Computed values

According to DFT (r2SCAN), γ-molybdenum monocarbide (P-6m2, hexagonal) has a density of states within about 0.2 eV of the Fermi level of 0.195 states/eV per atom and a mean Fermi velocity of 5.884 10⁵ m/s. At the DFT (r2SCAN) level, K2Sb4S7 (C2/c) shows a lattice constant a of 10.20 Å, a lattice constant b of 8.060 Å, a lattice constant c of 17.76 Å and a β of the conventional cell of 94.69 °. Measurements on it find a = 10.13, b = 7.95, c = 17.63 Å (crystal structure determination, on the paper's own axes). According to DFT (PBE), Ga$_3$PBi$_2$ (Imm2, orthorhombic) has a calculated band gap of 0.0 eV. At the HSE06@PBE level, the polar orthorhombic zirconia(100) surface (t$_{film}$ = 10.5 Å) shows an electron affinity of 3.1 eV. As measured, ZrO2 (phase not stated) has an electron affinity of 2.07 eV. According to SevenNet-l3i5 (machine-learned potential), Ge3Sn2Si3 (Cm) has a shear modulus (Hill average) of 27.36 GPa, a Young's modulus (Hill average) of 71.69 GPa, a highest zone-centre vibration of the computed cell of 414.5 cm⁻¹ and an energy of mixing from Ge3Si5 and Ge3Sn5 in the Cm structure of 65.64 meV/atom. At the DFT (PBE) level, the neutral V$_{Si}$ defect (site 2 of 2) in ordered Ge$_{0.25}$Si$_{0.75}$O$_2$ (Cmmm, orthorhombic) (24-atom simulation cell) (remark: doubtful: the moment doesn't fit the electron count, so bands are partly filled on this k-mesh) shows a net spin moment of the cell of 3.096 μB and a largest spin moment on one atom of 0.491 μB. According to DFT (r2SCAN), the TiPtSi$_2$(010) surface (Pmc2$_1$, orthorhombic) (t$_{film}$ = 14.0 Å) has a density of states within about 0.2 eV of the Fermi level of 0.529 states/eV per atom. According to DFT (r2SCAN), the Al$_{Ge}$ defect in Sr$_2$Ni$_2$SiGe (Pmm2, orthorhombic) (1/4 substitution) has a density of states within about 0.4 eV of the Fermi level of 0.764 states/eV per atom. At the DFT (PBEsol) level, MgIn2Sn (Cmmm) shows a bulk modulus of 46 GPa. At the BLYP level, Pt$_3$Au$_2$Cu (C2/m, monoclinic) shows a density of states within about 0.2 eV of the Fermi level of 0.510 states/eV per atom. According to rSCAN, the neutral As$_{P}$ defect in ordered AlAs$_{0.5}$P$_{0.5}$ (P-4m2, tetragonal) (32-atom supercell, elemental reference states) (remark: doubtful: it includes the strain energy of another functional's geometry) has a formation energy of 0.2 eV. At the DFT (r2SCAN) level, a (11-20) film of KBiS2 (about 10 Å thick) shows a calculated smallest direct gap of 1.468 eV. According to DFT (PBEsol), In$_2$Ga$_2$AlP$_5$ (Cm, monoclinic) has a bulk modulus of 77 GPa. At the PBE+D3(BJ) level, the neutral V$_{Se}$ defect (site 1 of 2) in Bi$_3$SbSe$_2$Te$_4$ (Cm, monoclinic) (30-atom supercell, elemental reference states) shows a formation energy of 1.7 eV. At the DFT (PBEsol) level, the rutile vanadium dioxide(001) surface (t$_{film}$ = 7.0 Å) shows a work function of 4.7 eV. As measured, VO2 (P21/c) has a work function of 4.81 eV. At the PET-OMAD-S (machine-learned potential) level, In substituting for Sn in SnCdSeTe (R3m) (1 in 7) (remark: doubtful: it includes the strain energy of another functional's geometry) shows a substitution energy of 0.1 eV. According to WC, a neutral Ag-on-Li antisite (next to 4 Al and 4 Li) in Li2AgAl (F-43m) (32-atom cell, from the pure elements) (remark: doubtful) has a formation energy of -0.1 eV. At the DFT (r2SCAN) level, the indium gallium aluminum arsenide InGaAl₁₀As₁₂ (Amm2, no. 38) shows a volume of 23 Å³/atom. According to BLYP, the N$_{C}$ defect in niobium carbide (NbC) (I4/mmm, tetragonal) (biaxial ε$_∥$ = +1.6% on (001), doping level 1/16) (remark: doubtful: it includes the strain energy of another functional's geometry) has a substitution energy of -0.9 eV. According to DFT (PBE), Bi substituting for Ti (site 1 of 2) in WTi3O8 (Cmmm) (1 in 6) has a substitution energy of 5.5 eV. According to r²SCAN+D4, Zn substituting for Ga (site 3 of 4) in InGaSe2 (Pm) (1 in 8) (remark: doubtful: it includes the strain energy of another functional's geometry) has a substitution energy of 0.7 eV. According to DFT (PBEsol), the Hf$_2$ZrC$_3$(001) surface (Immm, orthorhombic) (t$_{film}$ = 9.8 Å) has a mean distance to the nearest neighbour of 2.224 Å, a distance between the film's outermost nuclei of 8.064 Å and a shortest distance between two atoms of 2.166 Å. According to AM05, Mg2Zn2SnSiO8 (Imm2) has a formation energy of -2.1 eV/atom. According to SCAN, ZrTiPt$_2$Si$_2$ (Pmn2$_1$, orthorhombic) has a calculated gap between filled and empty levels of 0.000 eV.